Calculated properties

A neutral silicon-on-tin antisite defect in ordered Sn₀.₂₅Si₀.₇₅ [R3m, #160] (28 atoms/cell) was studied in HSE, where its calculated widest gap near the Fermi level equals 0.891 eV and its calculated gap between filled and empty levels equals 0.891 eV.
As measured, undoped BiSCl (SbSI type, Pnma) has a band gap of 1.89 eV. Within revPBE+D3(BJ), a neutral chlorine vacancy in demicheleite-(Cl) (BiSCl) (24 atoms/cell) is found to have a calculated widest gap near the Fermi level of 1.340 eV and a calculated gap between filled and empty levels of 0.000 eV.
As measured, undoped ZnS (sphalerite, F-43m) has a band gap of 3.7 eV (0 K). Within LDA, a neutral zinc vacancy (site 5 of 5) in ZnS [Cm, #8] (30 atoms/cell) is found to have a calculated widest gap near the Fermi level of 1.696 eV and a calculated gap between filled and empty levels of 0.000 eV.
Within TPSS, a neutral antimony-on-aluminum antisite defect in InAl₂Sb₃ [I-4m2, #119] (30 atoms/cell) (remark: doubtful) is found to have a calculated widest gap near the Fermi level of 0.406 eV.
Cs2SiF6 [Fm-3m] was studied in PBE0@PBE, where its calculated widest gap near the Fermi level equals 10.19 eV and its calculated gap between filled and empty levels equals 10.19 eV.
ordered Sn₀.₇₅Ge₀.₂₅O₂ [Immm, #71] was studied in HSE06+D3(BJ), where its calculated widest gap near the Fermi level equals 2.979 eV and its calculated gap between filled and empty levels equals 2.979 eV.
Experiment gives undoped MgBr2 (P-3m1) a band gap of 8.2 eV. Within B3LYP, an indium-for-magnesium substitution in CdI2-type MgBr₂ (11.1% In doping, -0.5% biaxial strain in the (0001) plane) is found to have a calculated widest gap near the Fermi level of 2.206 eV, a calculated gap between filled and empty levels of 0.919 eV and a largest spin moment on one atom of 0.423 μB.
Within PBEsol+D3(BJ), the neutral phosphorus self-interstitial in GaAl₂PAs₂ [P3m1, #156] (24 atoms/cell) (remark: doubtful: the moment doesn't fit the electron count, so bands are partly filled on this k-mesh) is found to have a calculated widest gap near the Fermi level of 0.265 eV and a calculated gap between filled and empty levels of 0.000 eV.
Within GGA-PBE, ordered Ge₁.₅Si₁.₅N₄ [Pm, #6] is found to have a calculated widest gap near the Fermi level of 3.116 eV and a calculated gap between filled and empty levels of 3.116 eV.
An arsenic-for-sulfur substitution in Zn₃SSe₂ [P3m1, #156] (1/4 substitution) was studied in LDA, where its calculated widest gap near the Fermi level equals 1.305 eV and its calculated gap between filled and empty levels equals 0.000 eV.
As measured, SrSb2O6 (P-31m) has a band gap of 5.0 eV (powder, optical). PbSb2O6-type SrSb₂O₆ [P-31m, #162] was studied in HSE06@PBE, where its calculated widest gap near the Fermi level equals 4.377 eV and its calculated gap between filled and empty levels equals 4.377 eV.
Within GGA-PBEsol, a sheet of GaSe is found to have a calculated widest gap near the Fermi level of 2.075 eV and a calculated gap between filled and empty levels of 2.075 eV.